crystal & space group & system & method & remark & result & experimental value \\
\hline
AgCuAl$_2$S$_4$ (silver copper aluminum sulfide) & I$\bar{4}$2m & - & SOGGA & - & volume per atom 19.1 Å3/atom & - \\
ordered Al$_{0.8}$Ga$_{0.2}$P & I$\bar{4}$ & using the Al$_4$GaAs$_5$ cell parameters & HSE06 hybrid DFT & - & computed band gap 2.49 eV & - \\
V$_4$CdO$_{10}$ (vanadium cadmium oxide) & Amm2 & +1.5% uniaxial strain parallel to [001] & HSE12 & - & largest local magnetic moment (spin contribution) 0.786 μ_B & - \\
intermetallic CrWRh$_{10}$ & Cm & - & DFT (PBEsol) & - & heat of formation -0.11 eV atom⁻¹ & - \\
intermetallic CsKCdPb & Ama2 & - & DFT (PBEsol) & - & computed band gap 0.29 eV & - \\
B1 cadmium telluride & - & (111) biaxial strain, ε = -1.5% & DFT (PBEsol) & - & volume per atom 26.5 Å3/atom & unstrained CdTe (F-43m): volume = 34.01 Å³/atom (diffraction) \\
Ca$_2$SrUO$_6$ (calcium strontium uranium oxide) & R$\bar{3}$ & - & PBEsol+U+D4 & - & Voigt–Reuss–Hill shear modulus 47.99 GPa; isotropic Young's modulus in the Voigt–Reuss–Hill (VRH) scheme 124.8 GPa; elastic stiffness coefficient c$_{11}$ 186.4 GPa; elastic stiffness coefficient c$_{12}$ 86.28 GPa; elastic stiffness coefficient c$_{13}$ 63.12 GPa & - \\
MgSn3PbSe5 & Cm & +1% uniaxial strain along [001], other dimensions held & DFT (PBEsol) & - & elastic strain energy 0.587 meV per atom; σ (uniaxial, tension positive) 0.771 GPa & - \\
Hf$_4$SnS$_7$Se$_3$ & P3m1 & +2.4% strain along the [11$\bar{2}$0] axis, no transverse cell relaxation & HSE06+D3 & - & computed lowest direct bandgap 2.093 eV; elastic strain energy 5.356 meV per atom; σ (uniaxial, tension positive) 3.073 GPa & - \\
FeO (iron(II) oxide) & P6$_3$/mmc & - & DFT (PBEsol) & - & average nearest-neighbor distance ⟨d$_{NN}$⟩ 2.010 Å; unit cell dimension c 4.228 Å & - \\
C$_4$H$_6$Cl$_{10}$Si$_4$ & P$\bar{1}$ & - & PET-OMAD-S+D3(BJ) (machine-learned potential) & without LO-TO splitting & ω$_{max}$(Γ) 2986 1/cm & - \\
La$_3$Ru$_2$Ge$_3$ (lanthanum ruthenium germanide) & C2/m & (010) biaxial strain, ε = -2% & HSE06 hybrid DFT & - & mean density of states in a window of roughly ±0.2 eV centred on E$_F$ 0.382 states/eV per atom; elastic strain energy 8.859 meV per atom; mean in-plane normal stress in the tension-positive convention -3.010 GPa & - \\
Ag2CuSn & P3m1 & - & r2SCAN meta-GGA & - & volume per atom 18.1 Å3/atom & - \\
L10 TiRh & - & -1.5% uniaxial strain parallel to [001] & rSCAN & doubtful: the average over energy may be far from the value at the Fermi level itself, and can even change the other way & mean density of states in a window of roughly ±0.2 eV centred on E$_F$ 1.234 states/eV per atom & - \\
ordered Ba$_{0.5}$Ca$_{0.5}$Sc$_2$O$_4$ & F$\bar{4}$3m & - & SevenNet-0 (machine-learned potential) & without LO-TO splitting & ω$_{max}$(Γ) 664 1/cm & - \\
Au$_4$Ge (gold germanide) & P4/nbm & - & rMS-RPBEl & - & reflectance R at λ = 589 nm 70.84 %; refractive index at 589 nm 2.432; extinction coefficient κ (λ = 589 nm) 4.646; refractive index at 193 nm 1.350; extinction coefficient κ (λ = 193 nm) 1.828 & - \\
VS2H & R3m & +3% uniaxial strain along [1-100], other dimensions held & B1WC & - & computed lowest direct bandgap 2.913 eV & - \\
Ca$_3$Ti$_2$O$_7$ (calcium titanium oxide) & Cmc2$_1$ & at 5 GPa & PET-OMAD-S (machine-learned potential) & - & volume per atom 11.4 Å3/atom & - \\
CdI2-type zirconium ditelluride & - & +2% strain along the [11$\bar{2}$0] axis, no transverse cell relaxation & v2-sregTM & - & computed band gap 0.00 eV & - \\
YbHg2P2 & P-3m1 & - & r2SCAN meta-GGA & - & lowest zone-center optical phonon frequency (negative if imaginary) 47.98 1/cm & - \\
Fe6InSb & P4/mmm & +2.4% biaxial strain in the (001) plane & DFT (PBEsol) & - & mean density of states in a window of roughly ±0.2 eV centred on E$_F$ 0.911 states/eV per atom; spin polarization ratio near the Fermi energy -39.61 %; largest local magnetic moment (spin contribution) 2.418 μ_B; MAE (positive for easy axis) -0.107 meV per atom; K$_{MCA}$ (> 0 for an easy axis) -1.295 MJ/m³; local orbital moment on the most magnetic species 0.063 μ_B & - \\
C34H44 & P-1 & at 4.5 GPa & rVV10 & - & conduction-band effective mass 1.89 m0 & - \\
K$_3$CeAs$_2$S$_8$ & P2$_1$/c & - & MVS & - & net magnetic moment μ 0.07 μB per atom & - \\
ordered Cs$_{0.5}$K$_{0.5}$AuCl$_4$ & C2 & under +4.5% shear between [010] and [001] & DFT (PBEsol) & - & elastic strain energy 1.226 meV per atom; shear stress σ$_s$ 0.296 GPa & - \\